With r2SCAN, we obtain for triclinic Ag8Cd15Al8ReO32 (space group P1) (remark: the magnetic order is undecided) a net magnetic moment μ of 0.05 Bohr magnetons per atom. Calculations on trigonal Y12Si5S28 (space group P3) with r2SCAN yield a volume per atom of 21.2 Å3/atom. Calculations on tetragonal strontium lanthanum telluride SrLa2Te4 (space group I-42d) with r2SCAN+rVV10 yield a theoretical bandgap energy of 1.62 eV. Calculations on orthorhombic calcium vanadium oxide CaV4O6 (space group Cmcm) with r2SCAN yield a formation enthalpy of -2.65 eV atom⁻¹. With r2SCAN, we obtain for tetragonal zinc indium tin arsenide ZnIn2SnAs4 (space group I-42m) a G-modulus of 32 GPa and a Young's modulus of 81 GPa. Calculations on the (001) facet of monoclinic Fe-Ga-Al compound Fe6Ga2Al (space group C2/m) (slab: large) with RPBE yield a ΔE_H (RPBE) of -0.19 eV, a CH3 adsorption energy (RPBE) of 0.82 eV and a RPBE adsorption energy of H relative to that of CH3 of -1.01 eV. With r2SCAN+rVV10, we obtain for orthorhombic Cu2SiSe2S (space group Cmc2_1) a net magnetic moment μ of 0.00 Bohr magnetons per atom. With r2SCAN, we obtain for tetragonal Hf6CN2 (space group P4_2/mnm) an average surface energy of the equilibrium crystal shape of 2.33 J/m^2, a percentage area of the main crystallographic form in the equilibrium habit of 34 %, a Wulff shape flatness of 1, an elongation of the equilibrium morphology of 1.07, a Wulff crystal sphericity of 0.96 and an energy of formation of a 5 nm nanocrystal of -0.863 eV atom⁻¹. With r2SCAN, we obtain for the (103) facet of tetragonal Ba-Ag-Ga compound Ba2AgGa7 (space group P-4m2) a surface energy per unit area of 0.79 J/m^2. Calculations on monoclinic MoO(PO4) (space group Cc) with r2SCAN+U yield a net magnetic moment μ of 0.00 Bohr magnetons per atom. With r2SCAN, we obtain for the (001) surface of Mg2Rh (space group I4/mmm) an E_ads of CO (r2SCAN) of -0.90 eV. With r2SCAN+rVV10, we obtain for the (100) facet of orthorhombic barium lutetium telluride BaLu2Te4 (space group Pnma) an ionization energy of 4.39 eV. With r2SCAN, we obtain for anti-Ruddlesden-Popper Ca4Sb2O (space group I4/mmm) a net magnetic moment μ of 0.00 Bohr magnetons per atom. With r2SCAN+rVV10, we obtain for tetragonal ordered Sr0.8Ca0.2O (space group I4/m) a G-modulus of 64 GPa and a Young's modulus of 159 GPa. With HSE06, we obtain for orthorhombic lanthanum titanium oxide La2TiO5 (space group Pnma) a volume per atom of 15.4 Å3/atom. Experimentally, it has a volume of 15.46 Å³/atom (293 K, diffraction). With r2SCAN, we obtain for cubic Nb-Ga-Sn compound Nb6GaSn (space group Pm-3) a formation enthalpy of -0.21 eV atom⁻¹. Calculations on CsBiZnTe3 (space group Cmcm) with r2SCAN+rVV10 yield a net magnetic moment μ of 0.00 Bohr magnetons per atom. With HSE06, we obtain for monoclinic Rb2GeSe3 (space group C2/m) a theoretical min. direct gap of 2.57 eV and a theoretical fundamental gap including spin–orbit effects of 2.47 eV. With r2SCAN+U, we obtain for triclinic La3Cu28SiO48 (space group P1) a largest atomic magnetic moment of 0.86 μB and a μ_0M_s of 0.01 T. With r2SCAN, we obtain for a neutral In vacancy in LaPdIn5 (space group P4/mmm) a change in net spin moment caused by a single vacancy of 0.00 μB. Calculations on a neutral Ag vacancy in Ag2MgGeTe4 (space group I-42m) with r2SCAN+rVV10 yield a change in net spin moment caused by a single vacancy of 0.00 μB. Calculations on orthorhombic Hf-Cu-Al compound HfCu5Al7 (space group Imm2) with r2SCAN yield a formation enthalpy of -0.31 eV atom⁻¹. With derived from HSE06, and from the study of doping limits (r2SCAN, against HSE06's band edges), we obtain for rhombohedral Al4C3 (space group R-3m) a width of the Fermi-level window between the doping limits of 2.21 eV. Calculations on interstitial silicon in monoclinic Nb6C5 with r2SCAN yield a Si binding energy (one added atom) of -3.20 eV, a relaxation volume of one Si interstitial of 13.4 Å³ and a Si-induced change in net cell magnetic moment (one atom added) of 0.00 μB. Calculations on TiCu3Ag (space group Pnma) (no spin) with r2SCAN yield a mass density of 8.53 g/cm3, an energy of cohesion of 3.83 eV atom⁻¹ and a density of states at the Fermi level of 0.454 per eV per atom. With r2SCAN, we obtain for orthorhombic Hg2CdSe2S (space group Cmc2_1) a net magnetic moment μ of 0.00 Bohr magnetons per atom. Calculations on the (10-12) facet of trigonal Fe-Co-Al compound FeCo3Al2 (space group P-3m1) with r2SCAN yield a work function Φ of 4.80 eV. Calculations on tetragonal lanthanum gold silicide LaAu2Si2 (space group I4/mmm) with r2SCAN yield an incompressibility of 117 GPa. Calculations on GdV2O4 (space group Fddd) with r2SCAN+U+rVV10 yield a formation enthalpy of -2.88 eV atom⁻¹. With r2SCAN, we obtain for Mg2ZrCu (space group P4/nmm) an incompressibility of 60 GPa. Calculations on trigonal titanium tungsten oxide TiW2O8 (space group P-3m1) (scheme: MBD-FI, parts: layers) with HSE06+MBD-FI yield an exfoliation energy at the HSE06+MBD-FI level of 32.8 meV/Å². With HSE06, as a correction to r2SCAN+rVV10, we obtain for the (010) facet of orthorhombic cesium yttrium cadmium selenide CsYCdSe3 (space group Cmcm) an ionization energy I from DFT-HSE06 of 3.60 eV and an EA (HSE06, most stable surface) of 0.52 eV.